DFT results

Formula	Symmetry	System	Functional	Remark	Result	measured
cubic Co3O4	-	-	LAK	-	spin magnetic moment of Co 2.45 μB	ordered moment = 3.02 μB (normal spinel, for Co)
triclinic FeGe(OH)6	P1, triclinic	-	r2SCAN+D3	D3 may have made this false	spin magnetic moment of Fe 3.47 μB	-
orthorhombic Ni3B	Pnma, orthorhombic	-	rVV10	-	lattice parameter along the a axis 5.205 Å; b-axis lattice constant 6.668 Å; lattice parameter c 4.422 Å	a = 5.222, b = 6.617, c = 4.392 Å (293 K, diffraction, on the paper's own axes)
Er2CdS4	Fd-3m	-	r2SCAN0	4f levels left out	theoretical direct band gap 3.07 eV	optical gap = 1.8 eV (spinel, approximate, optical absorption)
rhombohedral RbBO2	R-3c, rhombohedral	-	r2SCANh	-	heat of formation -2.5 eV atom⁻¹	formation enthalpy = -971 kJ/mol (298 K)
calcite-type CdCO3	-	-	HSE06+D3	-	theoretical electronic band gap 4.8 eV	-
ε-Cu3Sn	Cmcm, orthorhombic	-	B3LYP	-	lattice parameter along the a axis 5.500 Å; b-axis lattice constant 49.972 Å; lattice parameter c 4.439 Å	a = 5.52, b = 47.79, c = 4.333 Å (293 K, diffraction, on the paper's own axes)
rock-salt SrSe	Fm-3m	-	r2SCAN+D4	-	ωTO(Γ) 138 cm⁻¹	zone-centre TO phonon = 141 cm⁻¹
rhombohedral VCl3	R-3, rhombohedral	-	GGA-PBE	-	heat of formation -1.3 eV atom⁻¹	formation enthalpy = -581 kJ/mol, or -1.51 eV/atom (298 K)
SmPd2Al3	P6/mmm	-	GGA-PBE	-	volume 18 Å^3/atom	volume = 17.76 Å³/atom (diffraction)
rutile ZnF2	P42/mnm, tetragonal	-	HSEsol	-	lattice parameter along the a axis 4.677 Å; lattice parameter c 3.107 Å	a = 4.711, c = 3.132 Å (rutile)
orthorhombic KH3Se2O6	Pbcn, orthorhombic	-	LAK	-	lattice parameter along the a axis 16.038 Å; b-axis lattice constant 6.203 Å; lattice parameter c 6.314 Å	-
rhombohedral Bi2Te3	R-3m, rhombohedral	on the r2SCAN+rVV10 structure	r2SCAN+rVV10 with independent particles and r2SCAN+rVV10's gap, where absorption reaches 1 per μm	-	theoretical optical band gap 0.94 eV	band gap = 0.15 eV (tellurobismuthite)
CaSnSiO5	C2/c	-	r2SCANh	-	lattice parameter along the a axis 6.681 Å; b-axis lattice constant 8.879 Å; lattice parameter c 7.159 Å; ∠(a, c) 113.50 degrees	a = 6.668 Å (X-ray diffraction, on the paper's own axes)
A15 Mo3Si	-	-	optB88-vdW	-	heat of formation -0.2 eV atom⁻¹	formation enthalpy = -125.2 kJ/mol (298 K, combustion calorimetry)
LaPt	Cmcm	-	r2SCAN0	-	volume 25 Å^3/atom	-
tetragonal NdAlGe	I41md, tetragonal	-	DFT-LDA	-	lattice parameter along the a axis 4.173 Å; lattice parameter c 14.524 Å	a = 4.231, c = 14.636 Å (tetragonal LaPtSi type, 173 K, single crystal x-ray diffraction)
orthorhombic CaPtO3	Cmcm, orthorhombic	-	r2SCAN meta-GGA	-	modulus of elasticity in shear (isotropic) 80.2 GPa; polycrystalline Young's modulus E 208 GPa; c11 372 GPa; c12 101 GPa; c13 68.7 GPa; c44 71.3 GPa	-
xenotime YPO4	I41/amd	-	r2SCAN meta-GGA	-	volume 12 Å^3/atom	volume = 11.90 Å³/atom (diffraction)
C15 Laves phase CeIr2	-	-	r2SCAN meta-GGA	-	net spin moment 0.1 μB/atom	-
kyawthuite (BiSbO4)	C2/c	-	PBE+D3	-	heat of formation -1.4 eV atom⁻¹	-
AlB2-type MgB2	P6/mmm	-	GGA-PBE	-	lattice parameter along the a axis 3.075 Å; lattice parameter c 3.523 Å	a = 3.086, c = 3.524 Å (hexagonal)
monoclinic TaNi3	P21/m, monoclinic	-	r2SCAN+D3	-	lattice parameter along the a axis 4.478 Å; b-axis lattice constant 5.049 Å; lattice parameter c 8.522 Å; ∠(a, c) 100.86 degrees	a = 4.532, b = 5.125, c = 8.632 Å (quoted cell, on the paper's own axes)
tetragonal BiCuOSe	P4/nmm, tetragonal	-	r2SCAN+rVV10	-	cohesive energy (Ec) 3.82 eV atom⁻¹	-